Simulation summary

Mg2ZrTiO6 (space group R3), (11-20) biaxial strain, ε = +2.4% by GGA-PBEsol => calculated bandgap energy 3.4 eV
TaCu6Al5 (space group Cmmm) by MACE-MPA-0 (machine-learned potential) (remark: without LO-TO splitting) => maximum zone-center phonon frequency (no LO-TO splitting) 368 cm-1
UNi5 (space group F-43m), +1.5% biaxial strain in the (111) plane by r²SCAN => elastic strain energy 5.638 meV per atom, average in-plane stress (tensile positive) 4.770 GPa
Ca4Se3 (space group R-3m) by PET-OMat-S (machine-learned potential) => compression modulus 34 GPa
C12H24MnN6O2S4 (space group P21/c) by rVV10 => lowest optical phonon frequency at Γ (imaginary shown as negative) 40.74 cm-1
KClF6 (space group R-3m), +0.8% biaxial strain in the (11-20) plane by PET-MAD-S 1.6 (machine-learned potential) => cell volume per atom 15 Å³/atom
PbGe14Si (space group P3m1) by GFN1-xTB (tight binding) => cell volume per atom 25 Å³/atom
SrNiSeO6 (space group P312), fixed SrNiTeO6 cell by r²SCAN => calculated direct gap E_g,dir 1.347 eV
alpha-Sn by r²SCAN => a 6.568 Å, ρ 5.565 g/cm³, ⟨d_NN⟩ 2.844 Å, shortest Sn–neighbor distance in the first coordination shell 2.844 Å, longest Sn bond length in the first coordination shell 2.844 Å [experiment: a = 6.489 Å (gray, 298 K), density = 5.75 g/cm³ (grey, diamond, 298 K)]
bcc SF6 (space group Im-3m), at 4 GPa by G0W0+BSE => electron–hole binding energy of the lowest direct excitonic state 4.251 eV, excitation energy of the lowest-lying bright excitonic state 10.84 eV, refractive index n at 589 nm with electron-hole interaction 1.361
HfFe5B2 (space group Immm) by PET-OMat-S (machine-learned potential) (remark: without LO-TO splitting) => maximum zone-center phonon frequency (no LO-TO splitting) 548 cm-1
U2Ir2Sn (space group P4/mbm) by r²SCAN => DOS within ~0.2 eV of E_F 1.329 states/eV per atom, spin polarisation near the Fermi level 47.62 %, maximum local spin moment 1.763 μ_B
LuFeSi (space group P-62m) by HSE06 (remark: doubtful: the cell isn't fully relaxed) => E_form -0.6 eV atom⁻¹
GdRu2GeC (space group Cmcm) by PET-OMat-S (machine-learned potential) => cell volume per atom 16 Å³/atom
KFeSe2 (space group C2/c) by TASK => maximum local spin moment 3.570 μ_B [experiment: ordered moment = 3 μB (powder, for Fe, neutron diffraction)]
TlPbBr3 (space group Pm-3m) by PET-OMAD-S (machine-learned potential) => lowest optical phonon frequency at Γ (imaginary shown as negative) -46.20 cm-1
Sc2Ni2Ge3 (space group Cmcm) by r²SCAN+rVV10 => calculated bandgap energy 0.0 eV
Pd2Pt2Al (space group I4/mmm) by PET-OMat-S (machine-learned potential) => compression modulus 189 GPa
Ti8Fe6CoIr (space group I4/mmm) by PET-OMat-S (machine-learned potential) => C44 76.12 GPa, Poisson's ratio ν_H in the Hill approximation 0.309, longitudinal wave velocity of the polycrystalline aggregate 6.131 km/s, aggregate shear-wave velocity V_S 3.220 km/s, θ_D from elastic constants 452.8 K
MnSnS4 (space group P2/m), spins alternating (001) planes by rev-vdW-DF2 => cell volume per atom 20 Å³/atom
Ba3MnSb2O6 (space group P-3m1) by LDA+U => DOS within ~0.4 eV of E_F 0.227 states/eV per atom, spin polarisation near the Fermi level 4.80 %, maximum local spin moment 4.402 μ_B
NaClF (space group I4/mmm), (110) biaxial strain, ε = +1.6% by PBEsol+D3(BJ) => hole eff. mass (directional harmonic avg.) 1.790 mₑ
CaAgBi2 (space group P4/nmm) by vdW-DF-cx => E_form -0.4 eV atom⁻¹
LiRuO3 (space group R-3m) by GGA-PBEsol => E_form -1.2 eV atom⁻¹